Simulation summary

Sc4GaAl2N7 [Cm], Ti substituting for Sc (site 3 of 4), 1 in 12 by DFT (r2SCAN) → a 13.39 Å, lattice constant b 3.061 Å, unit-cell edge length c 7.512 Å, doped-site bond distance d_avg, averaged over the 6 nearest neighbours 2.129 Å, change in average atomic volume -1.108 %
orthorhombic Lu₂O₅Zr [Cmcm], (001) slab, 16.1 Å thick by r²SCAN+D3(BJ) → calculated minimum vertical band gap 3.724 eV
rhombohedral F₆PdSr [R3̄m], (112̄0) slab, 10.9 Å thick by DFT (PBEsol) → surface energy per unit area 0.17 J/m^2
monoclinic Ni₂V [C2/m] by DFT (PBEsol) → cell volume per atom 11.0 Å³/atom; vs experiment: Ni2V (Immm): volume 11.57 Å³/atom (diffraction)
tetragonal Br₂Cl₄Cs₂Te [I4/mmm], (100) slab, 11.3 Å thick by hybrid DFT (HSE06) → CBM depth below vacuum 3.52 eV
monoclinic C₈Hf₃NbTa₄ [Cm], N incorporated on the C sublattice (site 2 of 8), 1 of 24 replaced by HSE12 → DOS within ~0.4 eV of EF 0.218 states/eV per atom
hexagonal BCNa [P6₃/mmc], Si incorporated on the B sublattice, 1 of 18 replaced by DFT (PBEsol) → energy of substitution 1.73 eV
Ir3Pt [I4/mmm], (100) surface, 5.8 Å film by DFT (r2SCAN) → DOS within ~0.2 eV of EF 1.305 states/eV per atom
NpCuPO [P4/nmm] by optPBE-vdW → DOS within ~0.2 eV of EF 1.373 states/eV per atom, spin polarisation near the Fermi level 95.29 %, largest local spin magnetic moment μ_spin 3.219 μB
HfTi4MoN6 [C2/m] by optB86b-vdW → DOS within ~0.4 eV of EF 0.421 states/eV per atom
tetragonal Cu₂MoNi [P4mm], (110) slab, 9.1 Å thick by MS-PBEl (remark: doubtful: it includes the strain energy of another functional's geometry) → surface energy per unit area 2.26 J/m^2
cubic hafnium dodecaboride (HfB₁₂) [Fm3̄m], C incorporated on the B sublattice, dopant: C, 8.33% by DFT (r2SCAN) → DOS within ~0.4 eV of EF 0.111 states/eV per atom
monoclinic Se₅Y₆Zn [C2/m] by hybrid DFT (HSE06) → DOS within ~0.4 eV of EF 0.294 states/eV per atom
monoclinic Lu₂Mg₃N₃O₃Sc [C2/m] by SevenNet-l3i5 (machine-learned potential) → E_f -2.23 eV atom⁻¹
Y3PdZn3Ge2 [P-62m], (10-10) surface, 17.8 Å film by hybrid DFT (HSE06) → work function 3.04 eV
tetragonal N₅Nb₄ [I4/m], (110) slab, 19.3 Å thick by hybrid DFT (HSE06) → calculated band gap 0.00 eV
monoclinic Cu₈Mg₃Y [Cm], Ag incorporated on the Cu sublattice (site 1 of 4), 1 of 24 replaced by BEEF-vdW → DOS within ~0.4 eV of EF 0.457 states/eV per atom
Cu3Ga8Ge4 [C2] by optPBE-vdW (remark: doubtful: it includes the strain energy of another functional's geometry) → E_f 0.06 eV atom⁻¹
rhombohedral H₂HfSe [R3̄m], atomically thin sheet, 2 layers thick by HSE12s+SOC → me* 0.64 m0
trigonal Al₃IrNi₂Y₃ [P31m], neutral Al vacancy, 27 atoms per supercell by hybrid DFT (HSE06) → DOS within ~0.4 eV of EF 0.581 states/eV per atom
TiIrSi [Pnma], Sn substituting for Ir, 1 in 8 by DFT (r2SCAN) → energy of substitution 3.41 eV
trigonal TaTiW [P3m1], (112̄0) slab, 4.5 Å thick by r²SCAN+D3(BJ) → surface energy per unit area 3.03 J/m^2
monoclinic Au₂Ca₃Cl₂O₄Sr [Pm] by DFT (LDA) (remark: doubtful: it includes the strain energy of another functional's geometry) → E_f -2.38 eV atom⁻¹
SiSSe [C2/m], Bi substituting for Si, 1 in 12 by HLE16 → net magnetic moment of the simulation cell (spin only) 0.995 μB, largest local spin magnetic moment μ_spin 0.258 μB
Ag4Cu3 [R-3m], neutral N interstitial, 28-atom cell, Cu-rich by PET-OMAD-S (machine-learned potential) → energy of formation 0.85 eV
rhombohedral lanthanum gallium oxide [R3̄c], Eu incorporated on the La sublattice, 1 of 8 replaced by DFT (r2SCAN) (remark: doubtful: the run may have ended in a false, metastable or unconverged electronic or spin state) → largest local spin magnetic moment μ_spin 6.123 μB
cubic PtSbTe [P2₁3], (001) slab, 13.1 Å thick by DFT (PBEsol) → work function 4.56 eV
tetragonal AsScY [P4/nmm], (100) slab, 10.2 Å thick by MS-PBEl → work function 3.28 eV
rhombohedral C₂N₂Nb₃Ti [R3m], neutral Ti vacancy, 32 atoms per supercell by r²SCAN+SOC → DOS within ~0.4 eV of EF 0.316 states/eV per atom
Cs2PtHgBr6 [I4/mmm], (100) surface, 3.9 Å film by DFT (r2SCAN) → mean distance to the closest neighbouring atom 2.682 Å, vertical distance between the film's topmost and bottommost nuclei 3.510 Å, closest atom–atom distance 2.449 Å
triclinic Ge₃SSeTe [P1], neutral Li at an interstitial site, 36-atom host supercell, chemical potentials taken from the elemental phases by DFT (r2SCAN) → energy of formation -0.52 eV
Cu6InO8 [Fm-3m] by DFT (PBEsol) → E_f -0.78 eV atom⁻¹